DFT results

formula & space group & system & method & remark & result & lab value \\
\hline
ordered Mg0.5Zn0.5S & I-42d, tetragonal & at a pressure of 4 GPa & DD-r2SCANH & - & theoretical min. direct gap 5.065 eV & - \\
AgCuIn2Se4 & I-4 & - & r2SCAN+D3(BJ)-ATM+SOC & doubtful: the gap is so narrow that the bands may be crossed or inverted & theoretical min. direct gap 0.107 eV & AgCuIn2Se4 (alloy, I-42d): band gap 1.14 eV (film, optical absorption) \\
silver aluminum oxide & P6_3/mmc, hexagonal & [1-100] axis strained uniaxially by +1.5% & DD-RSH-CAM & - & theoretical min. direct gap 4.745 eV & - \\
InBiCl6 & P312, trigonal & - & r2SCAN+D3(BJ) & - & theoretical min. direct gap 4.085 eV & - \\
silver metaborate & C2/m, monoclinic & - & evGW@r2SCAN & - & theoretical min. direct gap 4.334 eV & - \\
K2H6GeO6 & R-3, rhombohedral & - & Hartree-Fock & - & theoretical min. direct gap 15.17 eV & - \\
Zn5S3Te2 & Imm2 & - & HSEsol & - & theoretical min. direct gap 1.647 eV & - \\
ordered ZnSe0.5Te0.5 & P3m1, trigonal & - & TPSSh & - & theoretical min. direct gap 1.399 eV & ZnSe0.5Te0.5 (alloy, F-43m): band gap 2.12 eV \\
ordered Cs0.5Rb0.5CaP & P4mm, tetragonal & - & DFT (LDA) & - & theoretical min. direct gap 1.709 eV & - \\
Ba3Bi2Se6 & R-3m, rhombohedral & - & LAK & - & theoretical min. direct gap 0.937 eV & - \\
2H-tin(IV) sulfide & - & +1.6% equibiaxial strain in (10-10) & rVV10 & - & theoretical min. direct gap 1.156 eV & unstrained SnS2 (P-3m1): smallest direct gap 2.88 eV (optical measurement) \\
hafnium disulphide & I4/m, tetragonal & - & HISS & - & theoretical min. direct gap 2.583 eV & - \\
Rb2AuF & R-3m, rhombohedral & - & DD-RSH-CAM+SOC & - & theoretical min. direct gap 3.800 eV & - \\
InSiS3 & P-31m, trigonal & biaxially strained by +1% in the (0001) plane, cell otherwise fixed & HSE06+D3 & - & theoretical min. direct gap 2.933 eV; strain energy per atom 2.099 meV atom⁻¹; avg. in-plane stress (+ = tension) 1.566 GPa & - \\
ordered RbCuTe0.5Se0.5 & Amm2, orthorhombic & - & DFT-HSE06 & - & theoretical min. direct gap 2.529 eV & - \\
Mg2SiO4 & I-42d & - & DFT-HSE06 & - & theoretical min. direct gap 6.366 eV & Mg2SiO4 (forsterite, Pnma): optical gap 7.5 eV (single crystal, onset of absorption, possibly excitonic, band gap may be higher, optical transmission) \\
ilmenite-type ZnGeO3 & R-3 & - & DFT-HSE06 & - & theoretical min. direct gap 4.553 eV & - \\
ordered AlAs0.8Sb0.2 & I-4, tetragonal & - & DFT (LDA) & - & theoretical min. direct gap 1.607 eV & - \\
Hf3GeO8 & Immm, orthorhombic & - & DFT-HSE06 & - & theoretical min. direct gap 3.984 eV & - \\
CaCd7O8 & P3m1, trigonal & - & GW (G₀W₀@HSE06) & - & theoretical min. direct gap 1.669 eV & - \\
scandium niobate & F-43m, cubic & - & DFT-HSE06 & - & theoretical min. direct gap 6.142 eV; Hill shear modulus 12.98 GPa; Young's modulus (Voigt–Reuss–Hill average) 36.95 GPa; elastic stiffness constant C11 91.69 GPa; elastic stiffness constant C12 74.71 GPa; elastic stiffness constant C44 17.25 GPa & ScNbO4 (monoclinic wolframite-type, P2/c): band gap 4.8 eV (powder, UV-vis diffuse reflectance) \\
BeZn2Se2Te & P3m1, trigonal & - & HSE12s & - & theoretical min. direct gap 2.455 eV & - \\
ScGaAlN3 & I4mm, tetragonal & at a pressure of 4 GPa & DFT-HSE06 & - & theoretical min. direct gap 1.950 eV & - \\
ZnGa2SiP4 & I-42m, tetragonal & - & r2SCAN+SOC & - & theoretical min. direct gap 1.748 eV & - \\
Cs2Rb2NaAg3S4 & Fmm2 & - & MVS & - & theoretical min. direct gap 2.056 eV & - \\
CaSc2Se4 & I422 & - & DD-r2SCANH & - & theoretical min. direct gap 2.574 eV & - \\
indium(III) nitride & F-43m, cubic & - & HSE12s & - & theoretical min. direct gap 0.698 eV & band gap 0.61 eV (zincblende, direct) \\
NaGaI4 & I-4, tetragonal & - & DFT (LDA) & - & theoretical min. direct gap 2.904 eV & - \\
AuPS2 & Cm & +0.8% uniaxial strain along [001] & HSE06+D3 & - & theoretical min. direct gap 1.254 eV; strain energy per atom 0.367 meV atom⁻¹; uniaxial stress (tension positive) 0.447 GPa & - \\
zincblende cadmium(II) sulfide & - & [111] axis strained uniaxially by +0.75% & DD-r2SCANH & - & theoretical min. direct gap 2.406 eV & unstrained CdS (sphalerite, F-43m): band gap 2.4 eV \\
ordered Mg0.75Hg0.25Te & P-43m, cubic & at a pressure of 4 GPa & RS-DDH+SOC & - & theoretical min. direct gap 2.066 eV & - \\
stannite-type Cu2CdSiTe4 & - & biaxially strained by +3% in the (110) plane, cell otherwise fixed & evGW@r2SCAN & - & theoretical min. direct gap 0.684 eV & - \\